DFT results

With MACE-MPA-0 (machine-learned potential), we obtain for CrNbN₂ in P-6m2 a shear modulus (Hill average) of 133.0 GPa, a Young's modulus (Hill average) of 343.4 GPa, an elastic constant C11 of 442.4 GPa, an elastic constant C12 of 138.6 GPa, an elastic constant C13 of 169.3 GPa and an elastic constant C33 of 682.2 GPa. Calculations on Mg2AsCl in R3m with vdW-DF yield a shear modulus (Hill average) of 10.95 GPa, a Young's modulus (Hill average) of 29.29 GPa, an elastic constant C11 of 63.13 GPa, an elastic constant C12 of 37.99 GPa, an elastic constant C13 of 15.72 GPa and an elastic constant C33 of 32.09 GPa. Calculations on Al₆Te₂Se₃S in Cm with PET-OMAD-S+D3(BJ) (machine-learned potential) yield a shear modulus (Hill average) of 19.33 GPa, a Young's modulus (Hill average) of 48.32 GPa, a Poisson's ratio (Hill average) of 0.250, a longitudinal speed of sound in a polycrystal of 3.902 km/s, a transverse speed of sound in a polycrystal of 2.252 km/s and an elastic Debye temperature of 254.9 K. Calculations on ZnSnPAs in Pmm2 with PBE yield a shear modulus (Hill average) of 34.21 GPa, a Young's modulus (Hill average) of 85.99 GPa, a Poisson's ratio (Hill average) of 0.257, a longitudinal speed of sound in a polycrystal of 4.633 km/s, a transverse speed of sound in a polycrystal of 2.650 km/s and an elastic Debye temperature of 300.9 K. With PET-OMat-S (machine-learned potential), we obtain for delta-NbN a shear modulus (Hill average) of 69.32 GPa, a Young's modulus (Hill average) of 191.5 GPa, an elastic constant C11 of 546.9 GPa, an elastic constant C12 of 130.0 GPa, an elastic constant C44 of 25.82 GPa and a Poisson's ratio (Hill average) of 0.381. Experiment gives it a shear modulus of 165 GPa (Voigt average of elastic constants measured by neutron scattering), a Young's modulus of 360 GPa (cubic, 298 K), a C11 of 608 GPa (295 K, neutron scattering), a C12 of 134 GPa (295 K, neutron scattering), a C44 of 117 GPa (295 K, neutron scattering) and a Poisson's ratio of 0.26 (sound velocity). Calculations on 3C-AlN with r2SCAN+D4 yield a shear modulus (Hill average) of 134.6 GPa, a Young's modulus (Hill average) of 334.2 GPa, an elastic constant C11 of 313.9 GPa, an elastic constant C12 of 166.4 GPa and an elastic constant C44 of 201.2 GPa. In the lab, AlN (P63mc) shows a shear modulus of 131 GPa and a Young's modulus of 330 GPa (commercial ceramic). With PET-MAD-S 1.6 (machine-learned potential), we obtain for SrZrSb₂ in R-3m a shear modulus (Hill average) of 30.67 GPa, a Young's modulus (Hill average) of 77.07 GPa, an elastic constant C11 of 93.79 GPa, an elastic constant C12 of 23.12 GPa, an elastic constant C13 of 40.25 GPa and an elastic constant C33 of 79.81 GPa. Calculations on HgTe in F-43m with PBE yield a shear modulus (Hill average) of 13.28 GPa, a Young's modulus (Hill average) of 35.34 GPa, an elastic constant C11 of 44.81 GPa, an elastic constant C12 of 29.72 GPa, an elastic constant C44 of 19.39 GPa and a Poisson's ratio (Hill average) of 0.331. As measured, it has a shear modulus of 14.6 GPa (290 K, Hill average from single-crystal stiffnesses), a Young's modulus of 39.4 GPa (290 K, Hill average from single-crystal stiffnesses), a C11 of 53.86 GPa (single crystal, 290 K, ultrasonic), a C12 of 38.1 GPa (zincblende, 290 K), a C44 of 21.1 GPa (zinc blende, 300 K) and a Poisson's ratio of 0.344 (isotropic average of measured elastic constants). Calculations on Pb₂ZrTiO₆ in P4mm with PBE yield a shear modulus (Hill average) of 33.64 GPa, a Young's modulus (Hill average) of 87.00 GPa, an energy relative to the R3m structure of -14.05 meV/atom, a Poisson's ratio (Hill average) of 0.293 and a longitudinal speed of sound in a polycrystal of 3.908 km/s. Experiment gives PbZr0.5Ti0.5O3 (alloy) a shear modulus of 30 GPa (ceramic, sample possibly porous). Calculations on lonsdaleite (C) in P6₃/mmc with PBE yield a shear modulus (Hill average) of 523.7 GPa, a Young's modulus (Hill average) of 1121 GPa, an elastic constant C11 of 1184 GPa, an elastic constant C12 of 96.99 GPa and an elastic constant C13 of 14.70 GPa. Experimentally, C (diamond, Fd-3m) has a shear modulus of 540 GPa (298 K, polycrystalline average) and a Young's modulus of 1140 GPa (approximate). With MACE-MPA-0 (machine-learned potential), we obtain for SnGe5N8 in R-3m a shear modulus (Hill average) of 128.3 GPa, a Young's modulus (Hill average) of 315.1 GPa, an elastic constant C11 of 388.8 GPa, an elastic constant C12 of 117.8 GPa, an elastic constant C13 of 84.16 GPa and an elastic constant C33 of 388.4 GPa. Calculations on Nb4AsP3 in C2 with PET-OMAD-S (machine-learned potential) yield a shear modulus (Hill average) of 89.48 GPa and a Young's modulus (Hill average) of 228.9 GPa.